First-principles data

Calculations on LiAgTaNbO6 [R3, no. 146] with DFT-PBE (remark: doubtful) yield a hole mass (harmonic mean over directions) of 1.911 m_e.
With PW91, we obtain for ZrNbN2 [R-3m] (remark: doubtful: it includes the strain energy of another functional's geometry) an energy of formation of -1.43 eV per atom.
Calculations on In3AlP3Bi [Amm2] with DFT (LDA) yield a volume of 22.0 Å³ per atom.
With MEAM (force field), we obtain for Mn [Fm-3m, no. 225] a bulk modulus of 136 GPa. In experiments on Mn (I-43m), the bulk modulus is 118 GPa (293 K).
Calculations on Mn2OSe [R-3m] with DFT-PBE (remark: doubtful) yield a density of states within about 0.2 eV of the Fermi level of 0.028 states/eV per atom.
Calculations on Na2S [P63/mmc, no. 194] (at 4 GPa) with DFT (LDA) yield a hole mass (harmonic mean over directions) of 0.508 m_e.
With PET-OMAD-S (machine-learned potential), we obtain for In5Sb4Bi [I-4m2, no. 119] an energy of formation of -0.05 eV per atom.
Calculations on PdNiGeSi [Pmc21, no. 26] with DFT-PBE yield a volume of 14.6 Å³ per atom.
Calculations on Ge3Si3N8 [Pm, no. 6] (at 2 GPa) with DFT-PBEsol yield a lattice constant a of 7.788 Å, a lattice constant b of 2.986 Å, a lattice constant c of 7.819 Å, a density of 4.353 g/cm³, a mean distance to the nearest neighbour of 1.757 Å and a shortest distance from Ge to its first shell of neighbours of 1.807 Å.
Calculations on Mg2CdIn2SiO8 [Cm, no. 8] (-0.8% biaxial strain in the (001) plane) with DFT-r2SCAN yield a mean electron mass of 0.30 electron masses.
Calculations on fcc Cu with DFT-PBEsol yield a volume of 11.4 Å³ per atom. Experimentally, Cu (Fm-3m) has a volume of 11.81 Å³/atom (diffraction).
With DFT-PBEsol, we obtain for Ga2AlP2As [P3m1, no. 156] an energy of formation of -0.42 eV per atom.
With AM05, we obtain for Sr2TiRuO6 [I4/m, no. 87] (+0.8% biaxial strain in the (001) plane) a net moment of 0.19 μB per atom.
With DFT (LDA), we obtain for NaKClI [R3m, no. 160] (at 2 GPa) a volume of 27.4 Å³ per atom.
Calculations on ZrTi2Nb2N5 [R3m, no. 160] (+4.5% shear strain between [0001] and [1-100]) with DFT-PBEsol yield a density of states within about 0.2 eV of the Fermi level of 0.406 states/eV per atom.
With DFT-PBEsol, we obtain for Bi2InGaO6 [R3, no. 146] a mean electron mass of 0.45 electron masses.
With RPBE, we obtain for Hg3AsSe4I [P63mc, no. 186] a calculated smallest direct gap of 1.578 eV.
With PBE+U, we obtain for Gd2Ni3Ga2 [Pmma] a largest spin moment on one atom of 6.940 μB.
Calculations on Pd3PtGe2Si2 [Pm] (-0.5% uniaxial strain along [100]) with DFT-PBEsol yield a density of states within about 0.2 eV of the Fermi level of 0.258 states/eV per atom, an energy relative to the unstrained cell of 0.116 meV/atom and a uniaxial stress, positive in tension of -0.564 GPa.
Calculations on a sheet of WMoO4 with DFT-PBEsol yield an electron affinity of 5.38 eV.
Calculations on Hf3Co3GeSi2 [P-6] with DFT-r2SCAN yield an energy of formation of -0.70 eV per atom.
With DFT-PBEsol, we obtain for tetragonal PbTiO3 [P4mm, no. 99] a volume of 12.6 Å³ per atom. As measured, it has a volume of 12.62 Å³/atom (298 K, diffraction).
With DFT (LDA), we obtain for SiNi3 [Pm-3m] a mean Fermi velocity of 1.693 10⁵ m/s.
With PBE+D3(BJ), we obtain for WMoS3Te [P3m1, no. 156] (+3% biaxial strain in the (0001) plane, other dimensions held) a lowest optical phonon at the zone centre (negative if imaginary) of 29.56 cm⁻¹.
With DFT-PBE, we obtain for Ba2HfZrO6 [P4/mmm, no. 123] a volume of 15.0 Å³ per atom.
With DFT-PBE, we obtain for Au3Zn3SnGe [Pm, no. 6] a calculated band gap of 0.00 eV.
With PET-MAD-S 1.6 (machine-learned potential), we obtain for Ag4SbAs [P4mm, no. 99] an elastic constant C44 of 1.08 GPa.
Calculations on NbP [I41md, no. 109] with DFT-r2SCAN (remark: without LO-TO splitting) yield a top optical phonon of 389 cm⁻¹. Measurements on NbP (I41md) find a highest zone-centre phonon of 389.2 cm⁻¹ (non-centrosymmetric body-centred tetragonal (NbAs type), single crystal, 300 K, polarized micro-Raman).
With HSE06@PBE, we obtain for SnSSe [Cm, no. 8] (+2.4% biaxial strain in the (100) plane) a calculated smallest direct gap of 1.323 eV.
Calculations on MoB-type WB with rev-vdW-DF2 yield an energy of formation of -0.37 eV per atom. In the lab, WB (I41/amd) shows a formation enthalpy of -66.1 kJ/mol, or -0.343 eV/atom (tetragonal, 298 K).
Calculations on Ba2SrTi3O9 [P4mm, no. 99] with MACE-MPA-0 (machine-learned potential) yield a volume of 13.0 Å³ per atom.
With DFT-PBEsol, we obtain for HfZr2TiS8 [Pmm2, no. 25] a largest spin moment on one atom of 0.197 μB.